First-principles data

Task: estimate the LDA result for NaNO2 in Imm2 (+1.6% uniaxial strain along [010]).
Answer: electron effective mass m* 2.46 m_0

Task: estimate the PBEsol result for tetragonal BiNaTe2 in I41/amd, tetragonal.
Answer: atomic volume 31.4 Å^3/atom

Task: estimate the WC result for ilmenite-type lithium niobate in R-3, rhombohedral.
Answer: energy relative to the C2/c phase -31.45 meV atom⁻¹

Task: estimate the PBEsol result for rhombohedral NaS2Yb in R-3m, rhombohedral (on the lattice of NaYbSe2).
Answer: lowest zone-centre optic mode frequency (negative when imaginary) 82.68 cm⁻¹, orientationally averaged electronic relative permittivity εr,∞ 5.047, orientationally averaged refractive index in the long-wavelength limit 2.247 and double refraction (ne − no) -0.316

Task: estimate the PBEsol result for a 2D form of zirconium ditelluride (+1% uniaxial strain along a shortest lattice vector).
Answer: computed band-gap energy 0.00 eV

Task: estimate the r²SCAN result for trigonal CoPdRuSi6 in P3m1, trigonal.
Answer: mean density of states in a window of roughly ±0.2 eV centred on EF 0.314 states/eV per atom

Task: estimate the PBEsol result for rhombohedral CdHf2MgO6 in R3, rhombohedral (+3.38% shear strain between [0001] and [11-20]).
Answer: average distance from each atom to its closest neighbor 2.049 Å, shortest Hf–X distance (X in the first shell) 2.024 Å and maximum distance from Hf to its first-shell neighbors 2.158 Å

Q: What does PBEsol give for LaVO2S in P4/mmm (at 8 GPa) (remark: doubtful)?
A: The maximum local spin moment is 0.319 Bohr magnetons.

Q: What does PBE+D3(BJ) give for hexagonal MoSSe in P-6m2, hexagonal (+3.6% biaxial strain in the (0001) plane)?
A: The atomic volume is 19.5 Å^3/atom.

Q: What does PBE give for wurtzite CdTe in P63mc?
A: The atomic volume is 36.3 Å^3/atom.
Experimentally, CdTe (F-43m) has a volume of 34.01 Å³/atom (diffraction).

Q: What does PBEsol give for orthorhombic HgTe4Zn3 in Amm2, orthorhombic (-3% uniaxial strain along [010])?
A: The cell length a is 4.373 Å, the b-axis lattice constant is 8.480 Å, the c-axis lattice parameter is 12.58 Å, the density is 6.458 g/cc, the average distance from each atom to its closest neighbor is 2.638 Å and the shortest Hg–X distance (X in the first shell) is 2.765 Å.

Task: estimate the HSE06@PBE result for a 2D form of PtSSe.
Answer: computed direct band gap 2.323 eV

Q: What does HSE06@PBE give for orthorhombic AlHf2ORbS5 in Amm2, orthorhombic?
A: The computed direct band gap is 2.416 eV.

Q: What does PBEsol give for hexagonal LaPb2Ru3 in P6/mmm, hexagonal (at 6 GPa)?
A: The mean density of states in a window of roughly ±0.2 eV centred on EF is 1.121 states/eV per atom, the spin polarization around the Fermi energy is -9.91 % and the maximum local spin moment is 0.160 Bohr magnetons.

Q: What does PBE give for cubic cesium hexabromostannate in Fm-3m, cubic?
A: The Hill-averaged Poisson ratio is 0.278, the polycrystalline P-wave velocity is 1.806 km/s, the transverse wave speed cT in a polycrystalline solid is 1.002 km/s and the elastic Debye temperature θD is 97.49 K.

Task: estimate the PBEsol result for AgNiAsCl in R3m (remark: doubtful: the average over energy may be far from the value at the Fermi level itself, and can even change the other way).
Answer: mean density of states in a window of roughly ±0.2 eV centred on EF 0.660 states/eV per atom

Task: estimate the LAK result for monoclinic Ge2Ni3PdSi2 in Pm, monoclinic (at 10 GPa).
Answer: mean density of states in a window of roughly ±0.2 eV centred on EF 0.248 states/eV per atom

Q: What does PBE give for cubic KNaNbO6Sb in F-43m, cubic (+3% biaxial strain in the (110) plane, other dimensions held) (remark: without LO-TO splitting)?
A: The ω_max(Γ) is 762 cm⁻¹.

Task: estimate the PBE result for Na2O6BrCl in Cm.
Answer: computed direct band gap 3.363 eV

Task: estimate the GFN1-xTB (tight binding) result for B5NP4 in Cm (-3% uniaxial strain along [010], other dimensions held).
Answer: electron effective mass m* 0.61 m_0

Task: estimate the PBE result for cubic BiHf2KO6 in Fm-3m, cubic.
Answer: energy relative to the Amm2 phase 157.9 meV atom⁻¹

Q: What does PBE give for trigonal HfIn2MnSi2 in P-3m1, trigonal?
A: The density is 7.753 g/cc, the average distance from each atom to its closest neighbor is 2.786 Å, the cell length a is 4.749 Å, the c-axis lattice parameter is 5.693 Å and the ⟨dNN⟩ (Mn site, 14-fold coordination) is 3.040 Å.

Q: What does PBEsol give for LuGaO3 in P3m1 (-3.6% biaxial strain in the (0001) plane)?
A: The static dielectric constant is 10.9.

Q: What does r²SCAN give for monoclinic Cu5O4Tl3 in C2, monoclinic?
A: The average Tl-site bond length (first coordination sphere) is 2.705 Å.

Q: What does PET-OMAD-S (machine-learned potential) give for monoclinic Ge8Se3Te5 in Cm, monoclinic (-1.5% biaxial strain in the (001) plane)?
A: The E_strained − E_unstrained is 1.976 meV atom⁻¹ and the direction-averaged in-plane stress σip (positive for tension) is -0.868 GPa.

Q: What does PBE+U give for monoclinic Bi2CoO6Ti in C2/c, monoclinic?
A: The maximum local spin moment is 2.710 Bohr magnetons.

Task: estimate the PBEsol result for WC-type tantalum nitride (+1.5% biaxial strain in the (0001) plane, other dimensions held).
Answer: average distance from each atom to its closest neighbor 2.237 Å, shortest N–X distance (X in the first shell) 2.237 Å and maximum distance from N to its first-shell neighbors 2.237 Å

Task: estimate the PBEsol result for monoclinic CdTe3Zn2 in Cm, monoclinic (Cm order with 44% unlike pairs).
Answer: electron effective mass m* 0.07 m_0

Task: estimate the r2SCAN+D3(BJ) result for trigonal ReSTe3V in P3m1, trigonal (at 2 GPa).
Answer: atomic volume 21.6 Å^3/atom

Task: estimate the SCAN result for wurtzite lithium chloride (-2.4% biaxial strain in the (0001) plane).
Answer: atomic volume 19.8 Å^3/atom
Experimentally, unstrained LiCl (Fm-3m) has a volume of 17.00 Å³/atom (diffraction).

Q: What does PBEsol give for B1 scandium nitride (on the lattice of HfN) (remark: without LO-TO splitting)?
A: The ω_max(Γ) is 293 cm⁻¹.
In experiments on ScN (Fm-3m), the highest zone-centre phonon is 340.7 cm⁻¹ (film, spectroscopic ellipsometry).

Q: What does PBE give for monoclinic Mo3NbO8 in C2/m, monoclinic (remark: doubtful: the average over energy may be far from the value at the Fermi level itself, and can even change the other way)?
A: The mean density of states in a window of roughly ±0.4 eV centred on EF is 0.423 states/eV per atom.